compound  space group  system  functional  result  expt.
BeZnS2  P-4m2  -  PET-OMat-S (machine-learned potential)  volume per atom 17.2 Å³ per atom  -
KAgBr2  P4/mmm  -  DFT (PBEsol)  volumetric mass density 4.554 g/cm^3; mean nearest-neighbour (NN) spacing 3.027 Å; average distance between Ag and its 6 nearest neighbours 3.035 Å; average distance between K and its 6 nearest neighbours 3.035 Å  -
CdPd  P-6m2  -  DFT (PBE)  volume per atom 17.9 Å³ per atom  CdPd (P4/mmm): volume = 16.64 Å³/atom (diffraction)
cristobalite-type boron phosphate  -  +1.5% (001) biaxial strain, out-of-plane dimension fixed  HSE06@PBE  calculated band-gap energy 9.45 eV  -
HfNbC2  I41/amd  -  DFT (PBEsol)  room-temperature resistivity 21.3 μΩ cm  -
AlBP2  P3m1  -  GLLB-SC  calculated band-gap energy 0.89 eV  -
antifluorite Li2Te  Fm-3m  at 1.5 GPa  hybrid DFT (HSE06)  calculated band-gap energy 3.35 eV  -
CsCl-type TaMo  -  -  DFT (PBEsol)  density of states N(E) averaged over approximately EF ± 0.4 eV 0.674 states/eV per atom; Voigt–Reuss–Hill shear modulus 88.23 GPa; Young's modulus E in the Hill approximation 236.7 GPa; highest phonon frequency at q = 0 for the cell used in the calculation 229.5 cm^-1; mixing energy relative to Mo and Ta in the Im-3m structure -191.1 meV per atom; ν_VRH 0.341  -